Simulation summary

- thiourea (thiocarbamide) [Pnma, No. 62], at 6 GPa: HSE06+D3 first-shell C bond distance (max.) 1.322 Å, ΔV/V<sub>0</sub> -23.35 %
- RuCo<sub>3</sub>Cu [R3m, No. 160]: PET-OMat-S (machine-learned potential) polycrystalline shear modulus in the Voigt-Reuss-Hill approximation 91.94 GPa, Young's modulus (Voigt–Reuss–Hill average) 237.2 GPa, C<sub>11</sub> 355.6 GPa, C<sub>12</sub> 136.3 GPa, C<sub>13</sub> 95.97 GPa, C<sub>33</sub> 333.2 GPa
- Ag8Sn [I4/mmm]: GFN1-xTB (tight binding) lowest ω<sub>opt</sub>(Γ) (< 0 if imaginary) 82.12 1/cm
- SrBi<sub>2</sub>O<sub>6</sub> [P-31m, No. 162], +3% uniaxial strain along [11-20], other dimensions held: DFT (LDA) calculated energy band gap 1.0 eV; vs measured: unstrained SrBi2O6 (P-31m): optical gap 1.93 eV (diffuse reflectance)
- C18H4Cl4As4S4 [P-1], -1.5% uniaxial strain along [001]: HSE12s+SOC calculated energy band gap 1.4 eV
- Cs<sub>4</sub>AuH<sub>3</sub> [Fmmm, No. 69], Fmm2 order: hybrid DFT (HSE06) V/N 38 Å3/atom
- BeZn<sub>5</sub>Se<sub>2</sub>Te<sub>4</sub> [P3m1, No. 156]: hybrid DFT (HSE06) average electron effective mass 0.16 m_e
- tetragonal yttrium oxide fluoride: hybrid DFT (HSE06) calculated minimum direct energy gap 6.954 eV; vs measured: YOF (R-3m): band gap 7.2 eV (powder)
- Sr<sub>3</sub>PtAl<sub>2</sub>InSb<sub>2</sub> [Amm2, No. 38]: rMS-RPBEl average DOS within approximately ±0.2 eV of the Fermi level 0.309 states/eV per atom
- LaFeCN [P4/nmm, No. 129]: PET-OMat-S (machine-learned potential) (remark: without LO-TO splitting) top zone-centre optical mode 807 1/cm
- Mo<sub>2</sub>CrPtN [P4/mmm, No. 123]: HSE12s (remark: doubtful) calculated energy band gap 0.0 eV
- LaYTa<sub>2</sub>O<sub>8</sub> [C2, No. 5]: DFT (PBEsol) average electron effective mass 1.33 m_e
- Na<sub>4</sub>CuP<sub>2</sub> [R-3m, No. 166]: MACE-MPA-0 (machine-learned potential) C<sub>44</sub> 4.78 GPa, isotropic Poisson ratio (VRH) 0.338, v<sub>L</sub> (polycrystal) 4.941 km/s, speed of sound (shear waves, polycrystal) 2.447 km/s, θ<sub>D</sub> from the mean sound velocity 278.6 K
- Ba<sub>3</sub>Cd<sub>4</sub>Ge<sub>2</sub> [C2/m, No. 12]: DFT (r2SCAN) average DOS within approximately ±0.2 eV of the Fermi level 0.482 states/eV per atom
- PtCu<sub>5</sub>Co<sub>4</sub> [P3m1, No. 156]: EAM (force field) V/N 12 Å3/atom
- Co<sub>4</sub>Pd<sub>3</sub>Cu [Immm, No. 71]: MACE-MPA-0 (machine-learned potential) lowest ω<sub>opt</sub>(Γ) (< 0 if imaginary) 88.87 1/cm
- post-aragonite CaCO3 [Pmmn], at 4 GPa: DFT (r2SCAN) lattice parameter a 4.921 Å, cell length b 4.781 Å, length of lattice vector c 4.269 Å, ρ 3.309 g cm⁻³, mean NN distance 1.513 Å, minimum first-shell distance around C 1.280 Å; vs measured: CaCO3 (calcite, R-3c) at ambient pressure: density 2.71 g/cm³ (at STP)
- BaCa<sub>2</sub>ScO<sub>4</sub>F [I4/mcm, No. 140]: SevenNet-0 (machine-learned potential) polycrystalline shear modulus in the Voigt-Reuss-Hill approximation 44.01 GPa, Young's modulus (Voigt–Reuss–Hill average) 111.9 GPa, C<sub>11</sub> 136.2 GPa, C<sub>12</sub> 49.92 GPa, C<sub>13</sub> 44.22 GPa, C<sub>33</sub> 192.2 GPa
- CaGa<sub>4</sub>O<sub>7</sub> [C2/c, No. 15]: DFT (PBEsol) average electron effective mass 0.35 m_e
- rock salt gallium monotelluride [Fm-3m, No. 225]: DFT (r2SCAN) lattice parameter a 5.860 Å, ρ 6.512 g cm⁻³, mean NN distance 2.930 Å, minimum first-shell distance around Ga 2.930 Å, first-shell Ga bond distance (max.) 2.930 Å; vs measured: GaTe (monoclinic, C2/m): density 5.44 g/cm³
- BaAgAl<sub>2</sub> [R-3m, No. 166]: LDA+SOC average DOS within approximately ±0.2 eV of the Fermi level 0.799 states/eV per atom, mean Fermi speed 4.011 10⁵ m/s
- C<sub>4</sub>H<sub>9</sub>N [P2<sub>1</sub>/c, No. 14], +4.5% shear strain between [100] and [010]: CAM-B3LYP (remark: doubtful: the cell may not be fully relaxed) calculated minimum direct energy gap 8.683 eV
- RhNiCu2Al4 [Imm2]: SevenNet-l3i5 (machine-learned potential) (remark: doubtful: it relaxed to a cell whose proportions differ from the given one's by over 8%) polycrystalline shear modulus in the Voigt-Reuss-Hill approximation 32.31 GPa, Young's modulus (Voigt–Reuss–Hill average) 89.87 GPa, Γ-point frequency of the computational cell's topmost phonon branch 371.6 1/cm, energy relative to the Amm2 ordering 3.721 meV per atom, isotropic Poisson ratio (VRH) 0.391, v<sub>L</sub> (polycrystal) 5.355 km/s
- BeHgTe5Zn3 [Imm2]: DFT (PBEsol) ΔE<sub>f</sub> -0.3 eV atom⁻¹
- C<sub>6</sub>H<sub>18</sub>N<sub>8</sub>O<sub>6</sub>S<sub>2</sub> [P-1, No. 2]: r²SCAN+D3(BJ) V/N 9 Å3/atom; vs measured: volume 9.19 Å³/atom (100 K, diffraction)
- CuAu<sub>5</sub>In<sub>2</sub> [Pmm2, No. 25]: DFT (r2SCAN) ρ 14.90 g cm⁻³, mean NN distance 2.844 Å, lattice parameter a 4.626 Å, cell length b 6.003 Å, length of lattice vector c 5.127 Å, average distance from the Cu site to its 12 nearest neighbors 2.905 Å
- GaAl<sub>4</sub>BP<sub>6</sub> [Cm, No. 8], +1% uniaxial strain along [010]: MACE-MPA-0 (machine-learned potential) V/N 19 Å3/atom
- CsRbNa<sub>2</sub>Cd<sub>2</sub>O<sub>4</sub> [C2, No. 5], +2.4% biaxial strain in the (001) plane, other dimensions held: DFT (r2SCAN) average electron effective mass 0.34 m_e
- Hf<sub>2</sub>MoCo<sub>6</sub>Al<sub>3</sub> [P4/mmm, No. 123]: DFT (PBEsol) V/N 13 Å3/atom
- BiMoN2 [R-3m]: MACE-MPA-0 (machine-learned potential) (remark: doubtful: it relaxed to a cell whose proportions differ from the given one's by over 8%) lowest ω<sub>opt</sub>(Γ) (< 0 if imaginary) -255.1 1/cm
- carbon dioxide (CO<sub>2</sub>) [Pbcn, No. 60], -2.25% biaxial strain in the (100) plane, other dimensions held: r²SCAN+D3(BJ) calculated energy band gap 7.4 eV
- C<sub>10</sub>H<sub>6</sub>Tl<sub>2</sub>F<sub>4</sub>N<sub>4</sub> [C2/m, No. 12], at 2 GPa: PBEsol+D3(BJ) average electron effective mass 1.72 m_e